Calculated properties

Q: What does HSE03 give for ordered Ge0.625Si0.375 (No. 156)?
A: The computed band gap is 0.81 eV.

Experiment gives Bi2S3 (Pnma) a band gap of 1.29 eV (powder, diffuse reflectance).
Task: estimate the GW (G0W0 from PBE) result for Bi2S3 (bismuth sulfide) (No. 166).
Answer: computed band gap 0.86 eV

When MgTe (phase not stated) is measured, the band gap is 3.49 eV.
Q: What does MS2 give for NiAs-type magnesium telluride (No. 194)?
A: The computed band gap is 1.07 eV.

Q: What does LDA give for BaLaMn2O6 (No. 123) (FM state)?
A: The computed band gap is 0.00 eV.

In the lab, BaTiO3 (P4mm) shows a band gap of 3.2 eV (undoped).
Q: What does PBEsol give for rhombohedral BaTiO3 (R3m) (-2% biaxial strain in the (0001) plane)?
A: The computed band gap is 2.43 eV.

Task: estimate the LAK result for InN3Sc2 (No. 71).
Answer: computed band gap 1.80 eV

Measurements on GaP (P63mc) find a band gap of 2.19 eV (nanostructure, film, 10 K, photoluminescence excitation).
Q: What does GW (G0W0 from PBE) give for 2H-gallium phosphide?
A: The computed band gap is 2.02 eV.

Q: What does LDA give for GeMoSi (No. 107) ((110) in-plane biaxial strain of +1.2%)?
A: The computed band gap is 0.00 eV.

Task: estimate the PW91 result for Co2Fe3Pd (No. 123) (at the lattice parameters of Fe3Co2Ni).
Answer: computed band gap 0.00 eV

Experimentally, HfO2 (monoclinic, P21/c) at ambient pressure has a band gap of 5.7 eV.
Q: What does PBEsol give for o-hafnium oxide (No. 29) (at a pressure of 5 GPa)?
A: The computed band gap is 4.39 eV.

Q: What does PBE give for Cu2AsCl (P3m1)?
A: The computed band gap is 0.00 eV.

Task: estimate the HSE06 result for O6SnSr2Zr (No. 87) (at a pressure of 2.5 GPa).
Answer: computed band gap 6.02 eV

Task: estimate the PBE0@PBE result for N4Sn2Zr (No. 11) (at a pressure of 5 GPa).
Answer: computed band gap 2.95 eV

Q: What does PBE0 give for ordered Na0.5Li0.5NbO3 (No. 146) (under +2.25% shear between [0001] and [11-20])?
A: The computed band gap is 5.25 eV.

Q: What does PBE0 give for BGa2P4Sc (No. 6) (at a pressure of 8 GPa)?
A: The computed band gap is 1.97 eV.

Task: estimate the PBEsol result for TiIr2PdSi4 (Pm) (on the lattice of TiIr2NiSi4).
Answer: computed band gap 0.00 eV

Measurements on unstrained Al (phase not stated) find a band gap of 0 eV (a metal, no gap).
Q: What does PBEsol give for hcp aluminum (under biaxial strain of +1% in the (0001) plane, other dimensions fixed)?
A: The computed band gap is 0.00 eV.

Q: What does rVV10 give for Ge3S4Se2 (No. 164)?
A: The computed band gap is 0.00 eV.

Q: What does PBE0 give for hexagonal potassium bismuthide (No. 194) (at the lattice parameters of K3Sb)?
A: The computed band gap is 1.20 eV.

In experiments on unstrained AgBiO3 (R-3), the optical gap is 0.8 eV (diffuse reflectance).
Q: What does PBEsol give for ilmenite silver bismuthate (uniaxial strain ∥ [0001]: +3.6%)?
A: The computed band gap is 0.00 eV.

Task: estimate the PBE result for CoIr (No. 6) ((010) in-plane biaxial strain of -3%).
Answer: computed band gap 0.00 eV

Task: estimate the PBEsol result for HfFe6Ge6 (P6/mmm).
Answer: computed band gap 0.00 eV

Q: What does PW91 give for HgPbSe2 (No. 166)?
A: The computed band gap is 0.00 eV.

Task: estimate the r2SCAN result for C2Ge5Pb (No. 156) (at a pressure of 0.5 GPa).
Answer: computed band gap 0.00 eV